{"compound": "C₁₄H₁₄N₄O₄", "space_group": "P1̄", "system": "under an applied pressure of 1 GPa", "method": "PET-MAD-S 1.6+D3(BJ) (machine-learned potential)", "remark": "without LO-TO splitting", "maximum zone-center phonon frequency (no LO-TO splitting) [cm⁻¹]": 3227}
{"compound": "Al₈SeTe₃", "space_group": "Amm2", "method": "DFT-r2SCAN", "remark": "doubtful: it relaxed to a cell whose proportions differ from the given one's by over 8%; without LO-TO splitting", "maximum zone-center phonon frequency (no LO-TO splitting) [cm⁻¹]": 423}
{"compound": "O₄Sr₃Zn", "space_group": "Amm2", "method": "DFT-PBEsol", "remark": "without LO-TO splitting", "maximum zone-center phonon frequency (no LO-TO splitting) [cm⁻¹]": 497}
{"compound": "orthorhombic SiSe2", "space_group": "Ibam", "system": "+1.5% biaxial strain in the (001) plane", "method": "DFT (LDA)", "remark": "without LO-TO splitting", "maximum zone-center phonon frequency (no LO-TO splitting) [cm⁻¹]": 504, "expt.": "unstrained SiSe2 (bulk chain structure of edge-sharing tetrahedra, Ibam): highest zone-centre phonon 515 cm⁻¹ (Raman)"}
{"compound": "C₂₀H₈S₂", "space_group": "P2₁/c", "method": "r²SCAN+D3(BJ)", "remark": "without LO-TO splitting", "maximum zone-center phonon frequency (no LO-TO splitting) [cm⁻¹]": 3191}
{"compound": "NbO₂PSr", "space_group": "P4/mmm", "method": "MACE-MPA-0 (machine-learned potential)", "remark": "without LO-TO splitting", "maximum zone-center phonon frequency (no LO-TO splitting) [cm⁻¹]": 308}
{"compound": "C₂₈H₂₀N₂O₄", "space_group": "C2/c", "system": "under an applied pressure of 3 GPa", "method": "HSE06+D3(BJ)", "remark": "without LO-TO splitting", "maximum zone-center phonon frequency (no LO-TO splitting) [cm⁻¹]": 3306}
{"compound": "AlMgTe₄Tl", "space_group": "I4̄", "method": "DFT (LDA)", "remark": "without LO-TO splitting", "maximum zone-center phonon frequency (no LO-TO splitting) [cm⁻¹]": 328}
{"compound": "Al₂Ga₃P₂Sb₃", "space_group": "I4̄m2", "method": "DFT-r2SCAN", "remark": "without LO-TO splitting", "maximum zone-center phonon frequency (no LO-TO splitting) [cm⁻¹]": 394}
{"compound": "CrPd₄Ti", "space_group": "C2/m", "method": "MACE-MPA-0 (machine-learned potential)", "remark": "not the ground state; without LO-TO splitting", "maximum zone-center phonon frequency (no LO-TO splitting) [cm⁻¹]": 205}
{"compound": "Al₃AsN₂", "space_group": "I4̄m2", "system": "+1.5% biaxial strain in (001), no Poisson relaxation", "method": "DFT-PBEsol", "remark": "without LO-TO splitting", "maximum zone-center phonon frequency (no LO-TO splitting) [cm⁻¹]": 579}
{"compound": "KNaLiAg3P2", "space_group": "R3m", "method": "PET-MAD-S 1.6+D3(BJ) (machine-learned potential)", "remark": "without LO-TO splitting", "maximum zone-center phonon frequency (no LO-TO splitting) [cm⁻¹]": 354}
{"compound": "Zn2ScPd3", "space_group": "P4/mmm", "method": "DFT-PBEsol", "remark": "without LO-TO splitting", "maximum zone-center phonon frequency (no LO-TO splitting) [cm⁻¹]": 263}
{"compound": "AsO₆PbSbSr", "space_group": "F4̄3m", "method": "MACE-MPA-0 (machine-learned potential)", "remark": "without LO-TO splitting", "maximum zone-center phonon frequency (no LO-TO splitting) [cm⁻¹]": 457}
{"compound": "Cr3W6Mo2", "space_group": "C2/m", "method": "PET-OMat-S (machine-learned potential)", "remark": "without LO-TO splitting", "maximum zone-center phonon frequency (no LO-TO splitting) [cm⁻¹]": 253}
{"compound": "O₆PbSr₂Zr", "space_group": "C2/m", "method": "DFT-PBEsol", "remark": "without LO-TO splitting", "maximum zone-center phonon frequency (no LO-TO splitting) [cm⁻¹]": 712}